First-principles data

We ran SCAN on Hf$_{3}$Se$_{4}$Te$_{2}$ in No. 164 (remark: doubtful: it includes the strain energy of another functional's geometry) and found that its enthalpy of formation is -1.26 eV per atom. When lithium cuprate in No. 15 is calculated with revPBE (remark: doubtful: it includes the strain energy of another functional's geometry), the enthalpy of formation is -1.05 eV per atom. As measured, Li2CuO2 (Immm) has a formation enthalpy of -780.6 kJ/mol (powder, 298 K, HCl solution calorimetry at room temperature). When Tm2NiSn4 in Cmcm is calculated with PBE, the enthalpy of formation is -0.51 eV per atom. When Ta$_{2}$Al$_{3}$C$_{4}$ in No. 194 is calculated with PET-OMAD-S (machine-learned potential), the enthalpy of formation is -0.32 eV per atom. We ran LDA on TiSi$_{2}$C$_{2}$Sn in No. 156 (remark: doubtful: it includes the strain energy of another functional's geometry) and found that its enthalpy of formation is 0.14 eV per atom. When ZrGeO4 in Pmmn is calculated with LDA, the enthalpy of formation is -2.73 eV per atom. We ran PBE+D3(BJ) on copper gallium oxide in No. 160 (remark: doubtful: it includes the strain energy of another functional's geometry) and found that its enthalpy of formation is -1.01 eV per atom. We ran MS2 on MoRhCo$_{2}$ in No. 156 (remark: doubtful: it includes the strain energy of another functional's geometry) and found that its enthalpy of formation is 0.09 eV per atom. We ran PBE+D3(BJ) on Al6N5P in P3m1 and found that its enthalpy of formation is -1.18 eV per atom. When GaIn$_{6}$P$_{7}$ in No. 160 is calculated with PBEsol, the enthalpy of formation is -0.22 eV per atom. When Zr$_{4}$CoAg in No. 97 is calculated with MACE-MPA-0 (machine-learned potential), the enthalpy of formation is -0.06 eV per atom. When CuBiCl4 in R-3m is calculated with PET-MAD-S 1.6 (machine-learned potential), the enthalpy of formation is -0.74 eV per atom. When AlB$_{3}$Sb$_{4}$ in No. 12 is calculated with LDA (remark: doubtful: it includes the strain energy of another functional's geometry), the enthalpy of formation is 0.35 eV per atom. When wurtzite cadmium telluride (initial structure: wurtzite) is calculated with PBEsol, the enthalpy of formation is -0.38 eV per atom. When CdTe (F-43m) is measured, the formation enthalpy is -0.5269 eV/atom (298 K). We ran MACE-MPA-0 (machine-learned potential) on CrMn$_{2}$Te$_{3}$ in No. 12 and found that its enthalpy of formation is -0.12 eV per atom. When Si2CGe in P3m1 is calculated with PBEsol, the enthalpy of formation is 0.33 eV per atom.